- Ga3As2Sb (P31m): HSE06 computed VBM–CBM gap 0.44 eV
- ZnCdMg4S6 (P2/m), under 4 GPa: DD-RSH-CAM computed VBM–CBM gap 3.05 eV
- AlCr2 (P-3m1), up-up-down magnetic order: PBEsol computed VBM–CBM gap 0.00 eV
- copper metavanadate (P-1), -2.4% biaxial strain in (001), no Poisson relaxation: r2SCAN computed VBM–CBM gap 1.30 eV
- AuK2Rb2Br2Cl (P2/m), +3.6% isotropic strain within the (001) plane: HSE06 computed VBM–CBM gap 3.77 eV
- C3H9ClSn (P21/m), at 1 GPa: DD-r²SCANH computed VBM–CBM gap 8.02 eV
- Pd6RhCr (P4/mmm), -3% isotropic strain within the (110) plane: PBEsol+DMFT computed VBM–CBM gap 0.00 eV
- ZnCa (Pnma): PBEsol computed VBM–CBM gap 0.00 eV
- InBr (Cmcm), -1.5% biaxial strain in the (010) plane: LDA computed VBM–CBM gap 0.50 eV; vs observed: unstrained InBr (Cmcm): band gap = 2.13 eV (single crystal, 2 K, wavelength-modulated absorption)
- Pb2SiTeSe3 (P21/m): B3LYP computed VBM–CBM gap 1.98 eV
- MoPt2S4Te2 (C2/m): HSE06 computed VBM–CBM gap 0.60 eV
- Sc8TiP6 (R-3), at 1.5 GPa: HSE06 computed VBM–CBM gap 0.00 eV
- xenon (P63/mmc), -3.6% isotropic strain within the (0001) plane: HSE06+D3 computed VBM–CBM gap 7.35 eV; vs observed: unstrained Xe (solid): band gap = 9.28 eV (Wannier exciton series limit, exciton absorption spectra)
- Al8Ir (I4/mmm): HSE06 computed VBM–CBM gap 0.00 eV
- C8H6BrN3O2 (P-1), under 1 GPa: r²SCAN0 computed VBM–CBM gap 4.59 eV
- ZrTi2SeS5 (Cm): LDA (remark: doubtful: the gap is so narrow that the bands may be crossed or inverted) computed VBM–CBM gap 0.07 eV
- Ti3SeTe5 (P3m1), cell parameters taken from Zr3SeTe5: HSE06+D3(BJ) computed VBM–CBM gap 0.00 eV
- Zn3Cu4 (Immm): r2SCAN computed VBM–CBM gap 0.00 eV
- Cr3Sr2As2O2 (I4/mmm), NSP calculation: HSE06 computed VBM–CBM gap 0.00 eV
- antiperovskite Sr3SnO (Pm-3m), -3% biaxial strain in the (001) plane: AM05 computed VBM–CBM gap 0.00 eV
- FeCSi (C2/m), ↑↓↑↓ spin stacking of (010) planes: HSE06 computed VBM–CBM gap 0.00 eV
- CrTi2Si6 (C222), cell parameters taken from V2CrSi6: BEEF-vdW computed VBM–CBM gap 0.00 eV
- CdAg2GeSSe3 (P1): mTASK computed VBM–CBM gap 1.17 eV
- monoclinic calcium carbide-III: HSE06 computed VBM–CBM gap 3.60 eV